Compound & Space group & System & observed & Theory & Remark & Result \\
\hline
hexagonal tungstia & P6/mmm & - & WO3 (phase not stated): Debye temperature 380 K (1 to 55 K, calorimetric, heat capacity) & DFT (PBEsol) & - & elastic stiffness constant C$_{33}$ 602.7 GPa; elastic stiffness constant C$_{44}$ 59.44 GPa; Poisson's ratio ν$_{H}$ in the Hill approximation 0.241; aggregate compressional wave velocity V$_{P}$ 7.320 km/s; isotropic aggregate V$_{S}$ 4.273 km/s; θ$_{D}$ from the mean sound velocity 571.3 K \\
magnesium silicon nitride (MgSiN$_{2}$) & R3m & on the lattice of MgGeN2 & unstrained MgSiN2 (Pna21): Poisson's ratio 0.246 (powder), longitudinal speed of sound 10.33 km/s (polycrystal), transverse speed of sound 5.99 km/s (polycrystal), Debye temperature 900 K (polycrystal, from elastic constants) & DFT (PBEsol) & - & elastic stiffness constant C$_{33}$ 240.2 GPa; elastic stiffness constant C$_{44}$ 60.07 GPa; Poisson's ratio ν$_{H}$ in the Hill approximation 0.216; aggregate compressional wave velocity V$_{P}$ 8.323 km/s; isotropic aggregate V$_{S}$ 5.009 km/s; θ$_{D}$ from the mean sound velocity 721.0 K \\
O$_{6}$Pb$_{2}$RuTi & P4/mmm & - & - & DFT (PBEsol) & - & elastic stiffness constant C$_{33}$ 319.7 GPa; elastic stiffness constant C$_{44}$ 76.29 GPa; Poisson's ratio ν$_{H}$ in the Hill approximation 0.322; aggregate compressional wave velocity V$_{P}$ 5.779 km/s; isotropic aggregate V$_{S}$ 2.962 km/s; θ$_{D}$ from the mean sound velocity 431.1 K \\
Li3Pd & I4/mmm & - & - & DFT (PBEsol) & - & elastic stiffness constant C$_{33}$ 39.52 GPa; elastic stiffness constant C$_{44}$ 32.17 GPa; Poisson's ratio ν$_{H}$ in the Hill approximation 0.374; aggregate compressional wave velocity V$_{P}$ 3.793 km/s; isotropic aggregate V$_{S}$ 1.700 km/s; θ$_{D}$ from the mean sound velocity 235.8 K \\
zinc tin diarsenide (ZnSnAs$_{2}$) & I$\bar{4}$2d & on the lattice of ZnGeAs2 & unstrained ZnSnAs2 (I-42d): transverse speed of sound 2.49 km/s; unstrained ZnSnAs2 (chalcopyrite, I-42d): Debye temperature 271 K (calorimetric, 0 K value, low-temperature specific heat) & WC & - & elastic stiffness constant C$_{33}$ 124.1 GPa; elastic stiffness constant C$_{44}$ 38.16 GPa; Poisson's ratio ν$_{H}$ in the Hill approximation 0.368; aggregate compressional wave velocity V$_{P}$ 4.786 km/s; isotropic aggregate V$_{S}$ 2.189 km/s; θ$_{D}$ from the mean sound velocity 259.1 K \\
elemental sulfur (S) & P3$_{1}$21 & - & S (amorphous, glassy): Poisson's ratio 0.379 (273 K) & DFT-LDA & doubtful: it relaxed to a cell whose proportions differ from the given one's by over 8% & elastic stiffness constant C$_{33}$ 136.1 GPa; elastic stiffness constant C$_{44}$ 24.23 GPa; Poisson's ratio ν$_{H}$ in the Hill approximation 0.286 \\
ILaS$_{4}$Ti$_{2}$ & P4/mmm & - & - & DFT (PBE) & - & elastic stiffness constant C$_{33}$ 69.50 GPa; elastic stiffness constant C$_{44}$ 15.79 GPa \\
lithium bismuthate (LiBiO$_{3}$) & R$\bar{3}$c & - & - & PBE+D3 & - & elastic stiffness constant C$_{33}$ 135.3 GPa; elastic stiffness constant C$_{44}$ 66.26 GPa; Poisson's ratio ν$_{H}$ in the Hill approximation 0.271; aggregate compressional wave velocity V$_{P}$ 4.962 km/s; isotropic aggregate V$_{S}$ 2.782 km/s; θ$_{D}$ from the mean sound velocity 396.4 K \\
CsRb3I2Br2 & I4/mmm & - & - & DFT (PBE) & - & elastic stiffness constant C$_{33}$ 23.87 GPa; elastic stiffness constant C$_{44}$ 3.26 GPa; Poisson's ratio ν$_{H}$ in the Hill approximation 0.281; aggregate compressional wave velocity V$_{P}$ 2.252 km/s; isotropic aggregate V$_{S}$ 1.244 km/s; θ$_{D}$ from the mean sound velocity 111.6 K \\
LuTe$_{2}$Tl & R$\bar{3}$m & on the lattice of TlSbTe2 & - & DFT (PBE) & - & elastic stiffness constant C$_{33}$ 47.73 GPa; elastic stiffness constant C$_{44}$ 24.35 GPa; Poisson's ratio ν$_{H}$ in the Hill approximation 0.243; aggregate compressional wave velocity V$_{P}$ 2.709 km/s; isotropic aggregate V$_{S}$ 1.578 km/s; θ$_{D}$ from the mean sound velocity 159.6 K \\
Mg$_{3}$S$_{2}$Se & I$\bar{4}$m2 & - & - & DFT (PBEsol) & - & elastic stiffness constant C$_{33}$ 65.63 GPa; elastic stiffness constant C$_{44}$ 25.69 GPa; Poisson's ratio ν$_{H}$ in the Hill approximation 0.359; aggregate compressional wave velocity V$_{P}$ 5.541 km/s; isotropic aggregate V$_{S}$ 2.602 km/s; θ$_{D}$ from the mean sound velocity 303.6 K \\
Ge3Si & P-4m2 & - & - & DFT (PBE) & - & elastic stiffness constant C$_{33}$ 117.8 GPa; elastic stiffness constant C$_{44}$ 61.26 GPa; Poisson's ratio ν$_{H}$ in the Hill approximation 0.201; Vickers hardness (empirical model) 7.636 GPa; aggregate compressional wave velocity V$_{P}$ 5.512 km/s; isotropic aggregate V$_{S}$ 3.373 km/s \\
Cd$_{6}$SSe$_{5}$ & R3 & - & - & DFT (PBEsol) & - & elastic stiffness constant C$_{33}$ 83.94 GPa; elastic stiffness constant C$_{44}$ 13.20 GPa; Poisson's ratio ν$_{H}$ in the Hill approximation 0.369; aggregate compressional wave velocity V$_{P}$ 3.644 km/s; isotropic aggregate V$_{S}$ 1.662 km/s; θ$_{D}$ from the mean sound velocity 184.7 K \\
AsKLi$_{2}$O$_{4}$ & I$\bar{4}$2m & - & - & DFT (PBEsol) & - & elastic stiffness constant C$_{33}$ 71.39 GPa; elastic stiffness constant C$_{44}$ 31.84 GPa; Poisson's ratio ν$_{H}$ in the Hill approximation 0.260; aggregate compressional wave velocity V$_{P}$ 5.580 km/s; isotropic aggregate V$_{S}$ 3.179 km/s; θ$_{D}$ from the mean sound velocity 455.0 K \\
gallium(III) phosphate (GaPO$_{4}$) & I$\bar{4}$ & - & - & DFT (PBEsol) & - & elastic stiffness constant C$_{33}$ 59.35 GPa; elastic stiffness constant C$_{44}$ 20.16 GPa; Poisson's ratio ν$_{H}$ in the Hill approximation 0.234; aggregate compressional wave velocity V$_{P}$ 3.917 km/s; isotropic aggregate V$_{S}$ 2.309 km/s; θ$_{D}$ from the mean sound velocity 315.7 K \\
zirconium boride (ZrB$_{2}$) & P6/mmm & on the lattice of TaB2 & unstrained ZrB2 (P6/mmm): C33 436.1 GPa (single crystal, 300 K), C44 247.5 GPa (single crystal, 300 K), Poisson's ratio 0.144 (298 K), Debye temperature 585 K & DFT (PBEsol) & - & elastic stiffness constant C$_{33}$ 652.1 GPa; elastic stiffness constant C$_{44}$ 372.4 GPa; Poisson's ratio ν$_{H}$ in the Hill approximation 0.174; aggregate compressional wave velocity V$_{P}$ 10.73 km/s; isotropic aggregate V$_{S}$ 6.742 km/s; θ$_{D}$ from the mean sound velocity 1061 K \\
CuAu-ordered AlGaN$_{2}$ & - & - & - & DFT-LDA & - & elastic stiffness constant C$_{33}$ 290.2 GPa; elastic stiffness constant C$_{44}$ 170.2 GPa \\
GeO$_{4}$Si & I$\bar{4}$ & - & - & optB88-vdW & - & elastic stiffness constant C$_{33}$ 77.88 GPa; elastic stiffness constant C$_{44}$ 31.01 GPa; Poisson's ratio ν$_{H}$ in the Hill approximation 0.235; aggregate compressional wave velocity V$_{P}$ 4.561 km/s; isotropic aggregate V$_{S}$ 2.684 km/s; θ$_{D}$ from the mean sound velocity 364.7 K \\
AlIn$_{2}$N$_{4}$Sc & P$\bar{4}$2m & - & - & DFT (PBE) & - & elastic stiffness constant C$_{33}$ 173.7 GPa; elastic stiffness constant C$_{44}$ 83.74 GPa; Poisson's ratio ν$_{H}$ in the Hill approximation 0.319; aggregate compressional wave velocity V$_{P}$ 6.466 km/s; isotropic aggregate V$_{S}$ 3.331 km/s; θ$_{D}$ from the mean sound velocity 459.0 K \\
PbSi4Ge5 & I-4m2 & - & - & GFN1-xTB (tight binding) & - & elastic stiffness constant C$_{33}$ 100.7 GPa; elastic stiffness constant C$_{44}$ 36.16 GPa; Poisson's ratio ν$_{H}$ in the Hill approximation 0.305; aggregate compressional wave velocity V$_{P}$ 4.905 km/s; isotropic aggregate V$_{S}$ 2.599 km/s; θ$_{D}$ from the mean sound velocity 296.8 K \\
Ba$_{2}$O$_{9}$SrTi$_{3}$ & P$\bar{3}$m1 & - & - & DFT (PBEsol) & - & elastic stiffness constant C$_{33}$ 343.4 GPa; elastic stiffness constant C$_{44}$ 111.7 GPa; Poisson's ratio ν$_{H}$ in the Hill approximation 0.237; aggregate compressional wave velocity V$_{P}$ 7.580 km/s; isotropic aggregate V$_{S}$ 4.450 km/s; θ$_{D}$ from the mean sound velocity 636.6 K \\
In$_{5}$P$_{3}$Sb$_{2}$ & I$\bar{4}$m2 & - & - & DFT (r2SCAN) & - & elastic stiffness constant C$_{33}$ 80.75 GPa; elastic stiffness constant C$_{44}$ 35.56 GPa; Poisson's ratio ν$_{H}$ in the Hill approximation 0.286; Vickers hardness (empirical model) 4.232 GPa; aggregate compressional wave velocity V$_{P}$ 4.256 km/s; isotropic aggregate V$_{S}$ 2.330 km/s \\
Al$_{2}$As$_{2}$Mg & R$\bar{3}$m & - & - & PBE+D3(BJ) & - & elastic stiffness constant C$_{33}$ 127.3 GPa; elastic stiffness constant C$_{44}$ 29.29 GPa \\
BNT (NaBiTi$_{2}$O$_{6}$) & P4/mmm & - & - & DFT (PBEsol) & - & elastic stiffness constant C$_{33}$ 329.8 GPa; elastic stiffness constant C$_{44}$ 80.89 GPa; Poisson's ratio ν$_{H}$ in the Hill approximation 0.297; aggregate compressional wave velocity V$_{P}$ 7.109 km/s; isotropic aggregate V$_{S}$ 3.820 km/s; θ$_{D}$ from the mean sound velocity 562.4 K \\
KYF4 & R-3m & - & - & DFT (PBEsol) & - & elastic stiffness constant C$_{33}$ 72.78 GPa; elastic stiffness constant C$_{44}$ 27.96 GPa; Poisson's ratio ν$_{H}$ in the Hill approximation 0.271; aggregate compressional wave velocity V$_{P}$ 5.105 km/s; isotropic aggregate V$_{S}$ 2.864 km/s; θ$_{D}$ from the mean sound velocity 379.2 K \\
wurtzite cadmium(II) telluride & P6$_{3}$mc & - & CdTe (zinc blende, F-43m): Debye temperature 163 K (from elastic constants); CdTe (zincblende, F-43m): Poisson's ratio 0.41, longitudinal speed of sound 3.4 km/s (300 K), transverse speed of sound 1.7 km/s (300 K) & DFT (PBE) & - & elastic stiffness constant C$_{33}$ 65.51 GPa; elastic stiffness constant C$_{44}$ 9.55 GPa; Poisson's ratio ν$_{H}$ in the Hill approximation 0.363; aggregate compressional wave velocity V$_{P}$ 3.145 km/s; isotropic aggregate V$_{S}$ 1.459 km/s; θ$_{D}$ from the mean sound velocity 147.6 K \\
AsGa$_{2}$P & P3m1 & - & - & DFT-LDA & - & elastic stiffness constant C$_{33}$ 182.6 GPa; elastic stiffness constant C$_{44}$ 40.16 GPa; Poisson's ratio ν$_{H}$ in the Hill approximation 0.246; Vickers hardness (empirical model) 7.544 GPa; aggregate compressional wave velocity V$_{P}$ 5.507 km/s; isotropic aggregate V$_{S}$ 3.195 km/s \\
Sc4AlN5 & R-3m & - & - & DFT (PBE) & - & elastic stiffness constant C$_{33}$ 444.8 GPa; elastic stiffness constant C$_{44}$ 137.9 GPa; Poisson's ratio ν$_{H}$ in the Hill approximation 0.214; aggregate compressional wave velocity V$_{P}$ 9.748 km/s; isotropic aggregate V$_{S}$ 5.883 km/s; θ$_{D}$ from the mean sound velocity 872.8 K \\
WMoS2Se2 & P3m1 & - & - & rev-vdW-DF2 & - & elastic stiffness constant C$_{33}$ 52.89 GPa; elastic stiffness constant C$_{44}$ 17.58 GPa; Poisson's ratio ν$_{H}$ in the Hill approximation 0.208 \\
InGaSe2 & P4/mmm & - & - & DFT (PBEsol) & - & elastic stiffness constant C$_{33}$ 101.5 GPa; elastic stiffness constant C$_{44}$ 17.43 GPa; Poisson's ratio ν$_{H}$ in the Hill approximation 0.349; aggregate compressional wave velocity V$_{P}$ 3.744 km/s; isotropic aggregate V$_{S}$ 1.801 km/s; θ$_{D}$ from the mean sound velocity 213.5 K \\
AlGaP$_{2}$ & P3m1 & - & - & DFT (PBEsol) & - & elastic stiffness constant C$_{33}$ 180.4 GPa; elastic stiffness constant C$_{44}$ 38.47 GPa; Poisson's ratio ν$_{H}$ in the Hill approximation 0.265; Vickers hardness (empirical model) 7.209 GPa; aggregate compressional wave velocity V$_{P}$ 6.781 km/s; isotropic aggregate V$_{S}$ 3.836 km/s \\
Pb2HfNbO6 & P4/mmm & - & - & DFT (PBE) & - & elastic stiffness constant C$_{33}$ 294.4 GPa; elastic stiffness constant C$_{44}$ 31.52 GPa \\